Simulation summary

Crystal & Symmetry & experiment & Theory & Remark & Result \\
\hline
Na3N & P4/nmm & - & r2SCAN+rVV10 & - & heat of formation -0.04 eV atom⁻¹ \\
Hg2SiTe4 & I-4 & - & r2SCAN+rVV10 & without LO-TO splitting & highest-frequency Γ mode without LO–TO splitting 366 1/cm \\
scheelite-type PbWO$_{4}$ & - & optical gap 4.2 eV (room-temperature reflectance maximum) & HSE06 hybrid DFT & - & calculated E$_{g}$ (direct) 4.55 eV \\
MgHfN2 & R-3m & - & PBEsol, at 300 K with vibrations & - & PBEsol volume at 300 K including vibrational effects 11.25 Å³/atom \\
LiBiSe2 & R-3m & - & HSE06 hybrid DFT & - & heat of formation -0.77 eV atom⁻¹ \\
CsAlMo2O8 & P-4 & - & r2SCAN meta-GGA & - & heat of formation -2.33 eV atom⁻¹ \\
In$_{3}$AsTe$_{2}$Br$_{2}$ & #156 & - & r2SCAN+rVV10 & - & magnetic moment per atom 0.00 μB/atom \\
Cs$_{2}$HfCl$_{6}$ & #164 & Cs2HfCl6 (Fm-3m): density 3.9 g/cm³ (single crystal) & r2SCAN meta-GGA & - & density ρ 3.88 g/cc; formation energy with respect to competing phases 11 meV atom⁻¹; atomisation energy per atom 4.06 eV atom⁻¹ \\
BaHf$_{2}$GeS$_{6}$ & #26 & - & r2SCAN meta-GGA & without LO-TO splitting & highest-frequency Γ mode without LO–TO splitting 345 1/cm \\
HgICl & #25 & - & the Wannier-Mott model (on r2SCAN's masses and permittivity) & - & exciton Bohr radius (Wannier-Mott model) 13.5 Å; E$_{b}$ (Wannier-Mott) 0.114 eV \\
BaAgSeF & #129 & - & HSE06 hybrid DFT & - & calculated E$_{g}$ (direct) 2.33 eV \\
Na3Sc(BO3)2 & P-1 & - & r2SCAN meta-GGA & - & static ε$_{r}$ 9.6 \\
Zn$_{2}$GaO$_{2}$(BO$_{3}$) & #55 & - & r2SCAN meta-GGA & - & hole effective mass in the heaviest direction 4.50 mₑ; VB1–VB2 splitting at the VBM 0.39 eV; smallest vertical gap to the next band up among states near the conduction band edge 1.31 eV; minimum VB1–VB2 splitting over states near the VBM 0.13 eV; absolute CBM offset between spin channels 0.00 eV; energy separation between the VBM and the opposite-spin valence band edge 0.00 eV \\
Pt$_{2}$NiGe & #140 & - & r2SCAN meta-GGA & - & heat of formation -0.28 eV atom⁻¹ \\
Ba$_{2}$TaSbO$_{6}$ & #146 & - & a calculation of effective masses (r2SCAN on HSE06's structure, without spin-orbit coupling) & - & averaged hole mass from the r2SCAN meta-GGA 0.91 mₑ; DOS effective mass of electrons m$_{de}$ 1.24 mₑ; lightest principal electron mass 0.98 mₑ; effective electron mass m$_{n}$* in the direction of largest mass 1.55 mₑ; CB to CB+1 separation ΔE at the CBM k-point 0.33 eV; hole DOS mass 0.91 mₑ \\
SrBi$_{2}$Sb$_{2}$O$_{9}$ & #139 & - & r2SCAN meta-GGA & - & DOS effective mass of electrons m$_{de}$ 0.52 mₑ; lightest principal electron mass 0.31 mₑ; effective electron mass m$_{n}$* in the direction of largest mass 2.12 mₑ; CB to CB+1 separation ΔE at the CBM k-point 1.45 eV; hole DOS mass 4.26 mₑ; smallest principal effective mass of holes 1.50 mₑ \\
ZrBeSi & #194 & density 4.95 g/cm³ (filled NiAs type, X-ray diffraction) & r2SCAN meta-GGA & - & density ρ 4.89 g/cc; formation energy with respect to competing phases -106 meV atom⁻¹; atomisation energy per atom 5.50 eV atom⁻¹; DOS at E$_{F}$ 0.14 per eV per atom \\
VMo$_{3}$C$_{4}$ & #160 & - & r2SCAN meta-GGA & - & site magnetic moment (max.) 0.50 μB; magnetization 0.08 T; absolute spin polarisation at the Fermi level 52 %; energy by which FM order is favored over the best competing order 1 meV per magnetic atom \\
LaNiAs & P-6m2 & - & DFT (PBE) & - & magnetic moment per atom 0.00 μB/atom \\
KRu$_{2}$As$_{2}$ & #139 & - & r2SCAN meta-GGA & - & cell volume per atom 21.6 Å³/atom \\
Ag2PtO3 & C2/m & - & HSE06 hybrid DFT & - & heat of formation -0.22 eV atom⁻¹ \\
K$_{2}$Zn$_{2}$O$_{3}$ & #14 & - & r2SCAN meta-GGA & - & heat of formation -1.55 eV atom⁻¹ \\
Y2UO6 & P-3m1 & - & r2SCAN+D4 & - & magnetic moment per atom 0.00 μB/atom \\
HfZrO$_{4}$ & #7 & Hf0.5Zr0.5O2 (orthorhombic Pca2_1 (ferroelectric), Pca21): static permittivity 32 (film, 10 nm, 300 K, capacitance-electric field measurement) & r2SCAN meta-GGA & - & static ε$_{r}$ 23.7 \\